{"compound": "Al₃GaP₄", "space_group": "P-43m, cubic", "method": "PBE+D3(BJ)", "mean atomic volume [Å3/atom]": 20.5}
{"compound": "ZrO₂", "space_group": "C2/m, monoclinic", "experiment": "ZrO2 (P21/c): volume = 11.72 Å³/atom (diffraction)", "method": "r²SCAN", "mean atomic volume [Å3/atom]": 14.9}
{"compound": "EuGaAl₂As", "space_group": "P3m1, trigonal", "method": "MACE-MPA-0 (machine-learned potential)", "mean atomic volume [Å3/atom]": 22.9}
{"compound": "InP", "experiment": "volume = 25.41 Å³/atom (diffraction)", "method": "LDA", "mean atomic volume [Å3/atom]": 24.7}